Calculated properties

Formula; Space group; System; Functional; Remark; Result; lab value
α-Ge₃N₄; -; -; GGA-PBE; -; theoretical band-gap energy 1.94 eV; -
β-cristobalite SiO₂; I4̄2d, tetragonal; +0.5% biaxial strain parallel to (001); GGA-PBE; -; volume 15.8 Å³ per atom; unstrained SiO2 (P3221): volume = 12.55 Å³/atom (diffraction)
rock-salt RbF; -; (110) biaxial strain, ε∥ = -3%, ε⊥ = 0; HSE06@PBE; -; theoretical minimum direct energy gap 7.890 eV; unstrained RbF (NaCl structure, Fm-3m): band gap = 10.3 eV
Sr6GaN5; P63/mcm; -; MACE-MPA-0 (machine-learned potential); -; formation energy per atom -0.64 eV per atom; -
monoclinic HfZrSn₂Se₈; C2, monoclinic; -2% biaxial strain parallel to (010); GGA-PBEsol; -; "maximum distance from Sn to its first-shell neighbors 2.556 Å; out-of-plane strain normal to (010) 2.086 %"; -
trigonal GaInAsSb; P3m1, trigonal; -; HSE; -; theoretical band-gap energy 0.38 eV; -
CuAu-ordered Ga₂AsSb; -; +1.2% biaxial strain parallel to (001); LDA; -; volume 25.2 Å³ per atom; -
willemite-II Si₃N₄; I4̄3d, cubic; (110) biaxial strain, ε∥ = -4.5%, ε⊥ = 0; GFN1-xTB (tight binding); doubtful; directional harmonic mean hole mass ⟨1/mh*⟩⁻¹ 2.128 mₑ; -
cubic MnCo₃; Pm3̄m, cubic; keeping the TiCo₃ lattice; GGA-PBE; without LO-TO splitting; highest optical phonon frequency at Γ 276 1/cm; -
trigonal MgCdPI; P3m1, trigonal; (0001) biaxial strain, ε∥ = +1%, ε⊥ = 0; HSE; -; theoretical minimum direct energy gap 1.156 eV; -
orthorhombic Ir₂RuCuAl₈; Cmmm, orthorhombic; -; GGA-PBEsol; -; DOS near EF (about ±0.4 eV) 0.425 states/eV per atom; -
hexagonal WMoS₂Se₂; P6̄m2, hexagonal; -; PBE+D3(BJ); -; average electron effective mass 0.64 mₑ; -
HgMgSeTe; R3m; -; GGA-PBEsol; -; "stiffness matrix element C33 61.00 GPa; stiffness matrix element C44 11.15 GPa; ν_VRH 0.354; longitudinal wave speed cL in a polycrystal 3.201 km s⁻¹; polycrystalline transverse sound velocity 1.523 km s⁻¹; elastic-constant Debye temperature TD 163.3 K"; -
Ga3B2P5; R3m; -; LDA; -; theoretical band-gap energy 0.54 eV; -
SbNbC2; -; sheet; GGA-PBEsol; -; theoretical band-gap energy 0.77 eV; -
SrCaPI; Pmm2; at 3 GPa; GGA-PBEsol; -; "lattice constant a 4.478 Å; b 4.530 Å; c-axis lattice parameter 7.324 Å; ρ 3.192 g cm⁻³; mean nearest-neighbour (NN) spacing 2.769 Å; minimum first-shell distance around I 3.078 Å"; -